Calculations on tetragonal Cl1 I1 In2 (No. 123) with MACE-MPA-0 (machine-learned potential) yield a shear modulus (Hill average) of 5.82 GPa, a Young's modulus (Hill average) of 15.74 GPa, an elastic constant C11 of 25.71 GPa, an elastic constant C12 of 19.58 GPa, an elastic constant C13 of 8.64 GPa and an elastic constant C33 of 35.25 GPa. Calculations on rhombohedral Ag2 As1 Bi1 O6 (No. 146) (at the lattice parameters of Ag₂BiSbO₆) with DFT (LDA) yield a calculated band gap of 0.0 eV. With DFT-r2SCAN, we obtain for cubic HfPtSi (hafnium platinum silicide) (No. 216) a mean electron mass of 1.11 m_e. With PBE+D3(BJ), we obtain for TaSn3Se5Te3 (Pm) a density of states within about 0.4 eV of the Fermi level of 0.445 states/eV per atom. Calculations on trigonal YAlO₃ (yttrium aluminum oxide) (No. 156) with PBE+D3(BJ) yield a bulk modulus of 95 GPa. As measured, YAlO3 (Pnma) has a bulk modulus of 192 GPa (isothermal equation of state from diffraction to 8.8 GPa). Calculations on tetragonal RuCoNi intermetallic (No. 107) with SevenNet-l3i5 (machine-learned potential) (remark: without LO-TO splitting) yield a top optical phonon of 347 cm-1. Calculations on Ba2ScTaO6 (Pmm2) with GW (G0W0@PBE) yield a calculated smallest direct gap of 2.968 eV. Experimentally, Ba2ScTaO6 (Fm-3m) has a band gap of 4.66 eV (powder, diffuse reflectance). With vdW-DF2, we obtain for NiAs-type NbS (P63/mmc) (remark: doubtful: it relaxed to a cell whose proportions differ from the given one's by over 8%) a bulk modulus of 129 GPa. With DFT-PBE, we obtain for hexagonal Ge3 N8 Si3 (No. 174) (uniaxial strain ε = -2% along [0001]) an energy relative to the unstrained cell of 6.616 meV/atom and a uniaxial stress, positive in tension of -8.719 GPa. Calculations on monoclinic FeCo₂NiB₂ (iron cobalt nickel boride) (No. 8) (-2% (010) biaxial strain) with DFT-PBEsol yield a volume of 8 Å³/atom. With DFT-PBE, we obtain for trigonal TaHfMoC₃ (tantalum hafnium molybdenum carbide) (No. 156) (at the lattice parameters of TaWMoC₃) a mean distance to the nearest neighbour of 2.192 Å and a mean distance from the Hf site to its 6 nearest neighbours of 2.247 Å. Calculations on hexagonal CaY₆Ag intermetallic (No. 187) with PBE+SOC yield a density of states within about 0.2 eV of the Fermi level of 1.937 states/eV per atom. Calculations on hexagonal C1 Li6 Te1 (No. 187) with PBE+rVV10L (remark: doubtful: it includes the strain energy of another functional's geometry) yield an energy of formation of -0.1 eV/atom. With DFT (LDA), we obtain for bcc Fe (No. 229) (uniaxial strain ε = +1.5% along [110]) a volume of 10 Å³/atom. In experiments on unstrained Fe (Im-3m), the volume is 11.64 Å³/atom (10 K, diffraction). With PET-OMat-S (machine-learned potential), we obtain for hexagonal SnC (tin carbide) (No. 186) a volume of 16 Å³/atom. With DFT-PBEsol, we obtain for hexagonal Cd1 Ge1 P2 Sb4 (No. 187) (at a pressure of 3 GPa) a lattice constant a of 3.823 Å, a lattice constant c of 14.07 Å, a density of 6.846 g/cm³, a mean distance to the nearest neighbour of 2.777 Å and a mean distance from the Sb site to its first shell of neighbours of 2.770 Å. Calculations on LaY3Al8 (C2/m) with PET-OMat-S (machine-learned potential) yield a volume of 21 Å³/atom. With optB88-vdW, we obtain for TiNbAlC (P63mc) a density of states within about 0.4 eV of the Fermi level of 0.364 states/eV per atom and an energy relative to the P-3m1 order of -21.96 meV/atom. With PET-OMat-S (machine-learned potential), we obtain for orthorhombic CdSb₂ (cadmium antimonide) (No. 33) a lowest optical phonon at the zone centre (negative if imaginary) of 27.37 cm⁻¹. Calculations on rhombohedral MnO (manganese oxide) (No. 166) (-0.5% (0001) biaxial strain) with DFT-r2SCAN yield a mean electron mass of 0.34 m_e. Calculations on trigonal Sr₂CaO₃ (strontium calcium oxide) (No. 164) (+2.4% biaxial strain parallel to (0001), zero out-of-plane strain) with DFT-PBE yield a mean distance to the nearest neighbour of 2.570 Å, a shortest distance from Ca to its first shell of neighbours of 2.528 Å and a longest distance from Ca to its first shell of neighbours of 2.528 Å. With MACE-MPA-0+D3(BJ) (machine-learned potential), we obtain for rhombohedral Bi1 Sb1 Se2 Te1 (No. 160) an energy of formation of -0.3 eV/atom. Calculations on a sheet of MoReSe₄ (molybdenum rhenium selenide) with DFT-PBEsol yield a density of states within about 0.2 eV of the Fermi level of 0.438 states/eV per atom. Calculations on ferroelectric LiNbO3 (R3c) (-2% uniaxial strain along [11-20]) with PET-MAD-S 1.6+D3(BJ) (machine-learned potential) yield a volume of 10 Å³/atom. As measured, unstrained LiNbO3 (R3c) has a volume of 10.62 Å³/atom (293 K, diffraction).